Calculated properties

formula  symmetry  case  theory  remark  result  measured
spinel CdIn2S4  -  -  PET-MAD-S 1.6+D3(BJ) (machine-learned potential)  -  mean atomic volume 22.8 Å^3/atom  volume = 22.48 Å³/atom (diffraction)
Hf2MoCN2  P3m1  -1.5% biaxial strain in the (0001) plane, other dimensions held  DFT-PBEsol  -  average distance from each atom to its closest neighbor 2.167 Å; shortest N–neighbor distance in the first coordination shell 2.143 Å; maximum distance from N to its first-shell neighbors 2.272 Å  -
Sr2BiTaO6  R-3  -  DFT-r2SCAN  doubtful: it includes the strain energy of another functional's geometry  ΔHf -2.74 eV per atom  -
wurtzite BeO  -  -  DFT-PBEsol  -  unit-cell parameter a 2.696 Å; unit cell dimension c 4.378 Å; density 3.014 g/cc; average distance from each atom to its closest neighbor 1.646 Å; minimum distance from Be to any other atom 1.646 Å  a = 2.698 Å, density = 3.01 g/cm³ (theoretical density)